Simulation summary

Within rVV10, 3R-niobium diselenide (-1% uniaxial strain along [11-20]) (remark: without LO-TO splitting) is found to have a highest phonon wavenumber at q = 0 (without LO–TO splitting) of 267 cm^-1.
Ge2As2Te5 (P-3m1, trigonal) (-2.4% biaxial strain in the (10-10) plane) was studied in rVV10 (remark: without LO-TO splitting), where its highest phonon wavenumber at q = 0 (without LO–TO splitting) equals 178 cm^-1.
TiIn3N4 (Pm) was studied in r2SCAN meta-GGA (remark: without LO-TO splitting), where its highest phonon wavenumber at q = 0 (without LO–TO splitting) equals 589 cm^-1.
Within rVV10, phosphorus trichloride (P63, hexagonal) (at 1.5 GPa) (remark: without LO-TO splitting) is found to have a highest phonon wavenumber at q = 0 (without LO–TO splitting) of 467 cm^-1.
Within r2SCAN meta-GGA, EuFCl (P4/nmm, tetragonal) (remark: without LO-TO splitting) is found to have a highest phonon wavenumber at q = 0 (without LO–TO splitting) of 314 cm^-1.
cobalt metaborate (C2/c, monoclinic) was studied in r2SCAN meta-GGA (remark: not the ground state; doubtful: the run may have ended in a false, metastable or unconverged electronic or spin state; without LO-TO splitting), where its highest phonon wavenumber at q = 0 (without LO–TO splitting) equals 1132 cm^-1.
CdSe (P42/mnm) was studied in r2SCAN meta-GGA (remark: without LO-TO splitting), where its highest phonon wavenumber at q = 0 (without LO–TO splitting) equals 192 cm^-1.
Al2AgPd (P4/mmm, tetragonal) was studied in PET-OMat-S (machine-learned potential) (remark: without LO-TO splitting), where its highest phonon wavenumber at q = 0 (without LO–TO splitting) equals 290 cm^-1.
CsScO2 (P4/nmm) was studied in r2SCAN meta-GGA (remark: without LO-TO splitting), where its highest phonon wavenumber at q = 0 (without LO–TO splitting) equals 767 cm^-1.
beta-gallium selenide (P63/mmc, hexagonal) was studied in r2SCAN+D3(BJ) (remark: doubtful: the differences between the cells may be largely numerical noise or rounding; without LO-TO splitting), where its highest phonon wavenumber at q = 0 (without LO–TO splitting) equals 314 cm^-1. Measurements on it find a highest zone-centre phonon of 306.4 cm⁻¹ (hexagonal layered (beta), single crystal, Raman scattering).
lithium selenide (Fdd2, orthorhombic) was studied in DFT (PBEsol) (remark: without LO-TO splitting), where its highest phonon wavenumber at q = 0 (without LO–TO splitting) equals 428 cm^-1.
Within DFT (PBEsol), MgCaS2 (Cmcm, orthorhombic) (remark: without LO-TO splitting) is found to have a highest phonon wavenumber at q = 0 (without LO–TO splitting) of 374 cm^-1.
Within rVV10, NiSe2 (P-3m1) (-2.4% biaxial strain in the (0001) plane) (remark: without LO-TO splitting) is found to have a highest phonon wavenumber at q = 0 (without LO–TO splitting) of 258 cm^-1.
AlZr2N (R-3m, rhombohedral) was studied in r2SCAN meta-GGA (remark: without LO-TO splitting), where its highest phonon wavenumber at q = 0 (without LO–TO splitting) equals 512 cm^-1.
Within PET-OMat-S (machine-learned potential), Hg6S2SeTe3 (P3m1) (remark: without LO-TO splitting) is found to have a highest phonon wavenumber at q = 0 (without LO–TO splitting) of 235 cm^-1.
niobium diarsenide (C2/m, monoclinic) (-1.5% biaxial strain in the (100) plane) was studied in DFT (PBEsol) (remark: without LO-TO splitting), where its highest phonon wavenumber at q = 0 (without LO–TO splitting) equals 301 cm^-1. Experimentally, unstrained NbAs2 (monoclinic, C2/m) has a highest zone-centre phonon of 300 cm⁻¹ (single crystal, 10 K, polarized Raman scattering).